LiLa2SbO6 (P21/c): calculated and measured properties

### Volume
| source | value | notes |
|---|---|---|
| DFT (r2SCAN) | 12.87 Å³/atom | calculated |
| MACE-MPA-0 (machine-learned potential) | 13.2 Å³/atom | calculated |
| DFT-PBEsol | 12.72 Å³/atom | calculated |
| r²SCANh | 12.78 Å³/atom | calculated |
| DFT-PBE | 13.31 Å³/atom | calculated |
| hybrid DFT (HSE06) | 12.9 Å³/atom | calculated |
| experiment | 12.81 Å³/atom | diffraction |